According to DFT (PBEsol), Ti₂ZnZr₃ (space group P4/mmm, #123) (remark: doubtful) has a basal-plane resistivity due to electron-phonon scattering at 300 K of 84.05 μΩ cm, a phonon-limited resistivity along the c axis at 300 K of 175.0 μΩ cm, a λ of 1.477 and an electronic mean free path at T = 300 K of 1.238 nm.
According to r²SCAN+rVV10, AgAu₂InNi (space group P3m1, #156) has an E_f of 0.02 eV per atom.
At the DFT (LDA) level, Au₂CuPS₄ (space group I4̄, #82) shows a V/N of 18.7 Å³/atom.
At the DFT (r2SCAN) level, perovskite KZnF3 (space group Pm-3m) (at 10 GPa) shows a V/N of 12.1 Å³/atom. As measured, KZnF3 (Pm-3m) at ambient pressure has a volume of 13.29 Å³/atom (diffraction).
According to Stillinger-Weber (force field), CdS (space group R3m) (+2.25% biaxial strain in the (0001) plane) has a V/N of 25.7 Å³/atom. Measurements on unstrained CdS (F-43m) find a volume of 24.81 Å³/atom (diffraction).
According to DFT (r2SCAN), AsGe₅Ti₃ (space group C2, #5) has an E_f of -0.43 eV per atom.
At the DFT (PBEsol) level, O₈RbS₂Sc (space group P3̄m1, #164) shows a static dielectric constant κ of 8.0.
According to hybrid DFT (HSE06), CuNi₃ (space group I4/mmm, #139) (remark: without LO-TO splitting) has an ω_max(Γ) of 263 cm⁻¹.
According to B1WC, Al₃NP₂ (space group Imm2, #44) has a calculated bandgap energy of 1.15 eV.
According to vdW-DF2, SrCdO2 (space group R-3m) has a me* of 0.25 m₀.
At the TASK level, O₂Sn (space group P6₃22, #182) shows a calculated bandgap energy of 3.89 eV. In experiments on O2Sn (P42/mnm), the band gap is 3.64 eV.
According to r²SCAN0, BrF₃PdRb₂ (space group Amm2, #38) has a calculated bandgap energy of 4.06 eV.
At the vdW-DF-cx level, BaLaTe₂ (space group R3̄m, #166) shows a ΘD (elastic) of 196.7 K.
At the hybrid DFT (HSE06) level, BeLi2Br4 (space group I-42m) shows an E_f of -1.51 eV per atom.
According to MACE-MPA-0 (machine-learned potential), W4C3 (space group I4/mmm) has an isotropic shear modulus μ (Hill approximation) of 143.6 GPa, an aggregate Young's modulus Y (VRH) of 380.3 GPa, a C11 of 719.8 GPa, a C12 of 189.0 GPa, a C13 of 194.4 GPa and a C33 of 652.0 GPa.
According to PBEsol0, MgInAlO4 (space group R3m) (+2% uniaxial strain along [0001]) has a calculated bandgap energy of 4.86 eV.
According to DFT (r2SCAN), As₂CdSn (space group P4̄m2, #115) ((001) in-plane biaxial strain of +1.2%) has a strain along the (001) plane normal of -1.342 %.
According to vdW-DF3-opt1, Sr₄Zn (space group I4/m, #87) has a density of states within about 0.2 eV of the Fermi energy of 1.196 states/eV per atom.
According to DFT (PBEsol), Cl₃CsSn (space group I4/mcm, #140) has a lowest q = 0 optical phonon frequency ν_opt (minus sign if imaginary) of -26.75 cm⁻¹.
According to DFT (r2SCAN), LiNb₃O₈ (space group Cm, #8) (P = 8 GPa) has a unit cell dimension a of 12.69 angstrom, a b of 3.793 angstrom, a c-axis length of 6.579 angstrom, a theoretical density of 4.561 g/cm^3, an average nearest-neighbour interatomic distance of 1.856 angstrom and a minimum first-shell distance around Li of 1.810 angstrom.
At the hybrid DFT (HSE06) level, AgNiSn₈ (space group C222, #21) shows an E_f of 0.02 eV per atom.
At the DFT (r2SCAN) level, AlNaSe₂ (space group C2/c, #15) shows an E_f of -1.22 eV per atom.
According to DFT (r2SCAN), S₄SnZr (space group I4̄, #82) has a theoretical density of 3.140 g/cm^3, an average nearest-neighbour interatomic distance of 2.408 angstrom, a unit cell dimension a of 5.851 angstrom, a c-axis length of 10.45 angstrom and an average nearest-neighbor distance at the 4-coordinate Zr site of 2.424 angstrom.
At the DFT (r2SCAN) level, Mg₃MnO₄ (space group Pm3̄m, #221) shows a maximum zone-centre vibrational frequency of the computational cell of 602.0 cm⁻¹ and a highest spin moment of any atom of 4.255 μ_B.